Compound; Symmetry; Method; Result; observed
NaGeI3; Cmc21; r2SCAN+rVV10; "lowest optical phonon frequency at Γ -18 cm⁻¹; wavenumber of the highest vibrational mode at the Brillouin zone center with TO–LO splitting 175 cm⁻¹"; -
K5BP2Cl2; Cmmm; HSE06 hybrid DFT; calculated band gap E_g 2.25 eV; -
monoclinic CaTaO4H; Cm; r2SCAN+rVV10; V/N 12.5 A^3/atom; -
rhombohedral RuLi2Si; R-3m; r2SCAN meta-GGA; "density ρ 4.55 g/cm³; energy of cohesion 3.98 eV atom⁻¹; DOS at the Fermi level 0.184 per eV per atom"; -
tetragonal Cu6Ca2As5; I4/mmm; r2SCAN meta-GGA; magnetic moment per atom 0.00 μB/atom; -
α-AlLiO2; R-3m; r2SCAN meta-GGA; "ε_∞ 2.91; minimum optical vibrational frequency 254 cm⁻¹; wavenumber of the highest vibrational mode at the Brillouin zone center with TO–LO splitting 854 cm⁻¹; inverse effective dielectric constant (1/ε_∞ − 1/ε_0) 0.254"; -
tetragonal Pd2HoGe2; I4/mmm; r2SCAN meta-GGA; V/N 18.0 A^3/atom; volume 17.78 Å³/atom (diffraction)
rhombohedral Nb2AgNaO6; R3; r2SCAN meta-GGA; calculated band gap E_g 2.48 eV; -